Formula  Space group  Case  measured  Method  Remark  Result
ZrNb2V3Ir2 intermetallic  C2  -  -  MS1  doubtful: it includes the strain energy of another functional's geometry  energy of mixing from ZrNb5Ir2 and ZrV5Ir2 in the P-4m2 structure 15.35 meV/atom
magnesium cadmium telluride MgCd3Te4  Pmm2  point defect I_{Te} (next to 4 Cd), 6.25% I  -  HSE06 hybrid DFT  -  calculated widest gap near the Fermi level 1.791 eV; calculated gap between filled and empty levels 0.000 eV
ScZrRuCo  F-43m  (110) surface, 11.2 Å film  -  r2SCAN meta-GGA  -  mean distance to the nearest neighbour 2.673 Å; distance between the film's outermost nuclei 9.234 Å; shortest distance between two atoms 2.548 Å
BiGaTeO6  P312  -  band gap = 3.49 eV (298 K, UV-vis diffuse reflectance)  WC  -  calculated smallest direct gap 2.431 eV
cobalt silicide Co8Si  I4/mmm  point defect Zn_{Co} (next to 11 Co and 1 Si), 1 in 24  -  r2SCAN meta-GGA  -  density of states within about 0.4 eV of the Fermi level 0.749 states/eV per atom; spin polarisation near the Fermi level -60.75 %; net spin moment of the cell 39.42 μB; largest spin moment on one atom 1.846 μB
LaV2Si2C  P4/mmm  neutral V vacancy, 24-atom cell  -  r2SCAN meta-GGA  -  spin polarisation near the Fermi level 13.33 %; net spin moment of the cell 5.725 μB; largest spin moment on one atom 0.792 μB
In5P2As3(100)  C2  14.2 Å film  -  HISS  -  electron affinity 3.5 eV
Ga2TeS  -  neutral S vacancy in a sheet, 32-atom cell  -  N12  -  electron affinity 4.3 eV
Mg4YPt2 intermetallic  P42/mnm  (001) facet, 11.1 Å film  -  DFT (PBEsol)  -  surface energy 1.2 J/m2
manganese gold carbide Mn2AuC  R-3m  -  -  r2SCAN+rVV10  -  formation energy -0.2 eV/atom
CoPt5Cu4 intermetallic  P4/mmm  -  -  MACE-MPA-0 (machine-learned potential)  -  bulk modulus 187 GPa
yttrium copper silicide Y3Cu4Si4  C2/m  -  -  DFT (PBEsol)  -  lattice constant a 7.658 Å; lattice constant b 13.54 Å; lattice constant c 4.095 Å
Y3Ru3Ga8 intermetallic  C2/m  point defect Cu_{Ru} (4-fold site), 1 in 6  -  DFT (PBEsol)  -  substitution energy 0.1 eV
Cd2Zn3S2Te3  Cm  -  -  HSE06 hybrid DFT  -  calculated band gap 0.9 eV
Ca4InSb  P4/mmm  P substituting for Sb, 1 in 4  -  r2SCAN-L  -  density of states within about 0.4 eV of the Fermi level 0.392 states/eV per atom
calcium yttrium zirconium nitride Ca3YZr2N6  C2/m  (010) facet, 5.0 Å film  -  DFT-LDA  doubtful: it includes the strain energy of another functional's geometry  surface energy 2.7 J/m2
PbClBr  Pnma  -  -  r2SCAN meta-GGA  -  formation energy -1.3 eV/atom
Ti5In  P-62m  (10-10) surface, 4.4 Å film  -  HSE06 hybrid DFT  -  density of states within about 0.2 eV of the Fermi level 1.368 states/eV per atom
IrRu8  I4/mmm  -  -  DFT (PBEsol)  -  volume 13 Å³/atom
VIr8Ni2 intermetallic  C2/m  (100) facet, 13.0 Å film  -  HSE06 hybrid DFT  -  calculated band gap 0.0 eV
iron titanium silicide FeTi2Si2  C2/m  (010) facet, 7.5 Å film  -  HSE06 hybrid DFT  -  density of states within about 0.2 eV of the Fermi level 0.340 states/eV per atom; spin polarisation near the Fermi level -8.54 %; largest spin moment on one atom 2.851 μB
Pt5Ni intermetallic  P-62m  (10-10) facet, 4.1 Å film  -  DFT (PBEsol)  -  work function 5.3 eV
Cu2SiTe4  P-42m  -  -  BEEF-vdW  -  density of states within about 0.4 eV of the Fermi level 0.669 states/eV per atom
RbK2SbBr6  R3  neutral point defect Vac_{Rb}, 40-atom cell  -  r2SCAN meta-GGA  -  mean outward shift of the defect site's first shell of neighbours -0.078 Å; largest shift of a host atom 0.480 Å
CrAl intermetallic  Imma  (110) facet, 3.7 Å film  -  r2SCAN meta-GGA  -  density of states within about 0.2 eV of the Fermi level 0.725 states/eV per atom
KGeTaS5  P-1  Zr substituting for Ta, 1 in 6  -  r2SCAN meta-GGA  -  lattice constant a 7.045 Å; lattice constant b 7.022 Å; lattice constant c 9.051 Å; mean distance from the doped site to its 6 nearest neighbours 2.572 Å; change in volume per atom 0.140 %
TiRu2Ni2Al3 intermetallic  Amm2  -  -  MACE-MPA-0 (machine-learned potential)  -  bulk modulus 187 GPa
In6Al2P5As3  P1  point defect Sn_{P} (site 3 of 5), 1 in 10  -  DFT-LDA  doubtful: it includes the strain energy of another functional's geometry  substitution energy 1.5 eV
Au5Zn2 intermetallic  C2/c  -  -  r2SCAN+SOC  doubtful: it includes the strain energy of another functional's geometry  formation energy -0.1 eV/atom
hafnium titanium bismuth phosphide Hf3TiBi2P2  P3m1  (11-20) facet, 9.4 Å film  -  HSE06 hybrid DFT  -  work function 4.2 eV
ZnSnPSb(010)  Cc  8.4 Å film  -  DFT (PBEsol)  -  surface energy 0.6 J/m2
Ta3Ni4 intermetallic  I4/mmm  -  -  r2SCAN meta-GGA  -  lattice constant a 3.143 Å; lattice constant c 19.38 Å; density 13.49 g/cm³; mean distance to the nearest neighbour 2.574 Å; shortest distance between two atoms 2.574 Å